MgAl2S4 (space group I-4)
functional: HSE06
calculated energy band gap: 4.44 eV
measured: MgAl2S4 (Pnma): optical gap = 4.33 eV (at 13 K, by optical absorption, on a single crystal)

γ′-Ni3Al (space group Pm-3m)
functional: PBE
largest site-resolved magnetic moment: 0.28 Bohr magnetons
saturation magnetisation μ_0M_s: 0.19 T
unsigned degree of spin polarisation at EF: 63 %
lowest energy among non-FM spin configurations, referenced to FM: 7 meV per magnetic atom
measured: ordered moment = 0.075 μB (cubic Cu3Au type (L1_2), for Ni, magnetisation), saturation moment per atom = 0.0575 μB (L12)

AgAuF9 (space group P1)
functional: PBE
largest site-resolved magnetic moment: 0.47 Bohr magnetons
saturation magnetisation μ_0M_s: 0.00 T
lowest energy among non-FM spin configurations, referenced to FM: 0.0 meV per magnetic atom

ordered RbMg0.5Zn0.5F3 (space group Fm-3m)
functional: r2SCAN
mass per unit volume: 4.57 g/cm^3
signed distance to the hull of all other phases (positive above): 1 meV/atom
cohesive energy: 4.17 eV per atom